Simulation summary

Task: estimate the HSE result for monoclinic lanthanum niobate.
Answer: calculated largest eigenvalue gap in the neighborhood of the Fermi level 5.464 eV and calculated electronic gap between occupied and empty levels 5.464 eV
As measured, it has a band gap of 4.35 eV (monoclinic fergusonite, powder, UV-vis diffuse reflectance).

Task: estimate the SevenNet-0 (machine-learned potential) result for a neutral missing As atom (v_As) in zinc diarsenide (space group I4_122, #98) (24-site supercell, μ_As at the As-rich limit).
Answer: formation energy 0.87 eV

Q: What does LDA+SOC give for a substitutional Sc impurity at the Al site (Sc_Al) in nickel aluminate (space group I4_1/amd, #141) (1/8 substitution)?
A: The near-Fermi-level density of states (DOS, window half-width ≈ 0.4 eV) is 0.447 states/eV per atom, the net spin magnetic moment per cell is 7.981 μB, the largest local spin magnetic moment μ_spin is 1.537 μB and the maximum absolute local orbital moment is 0.303 μB.

Q: What does GGA-PBEsol give for Cu4Ga3AlO8 (space group P-3m1)?
A: The compression modulus is 171 GPa.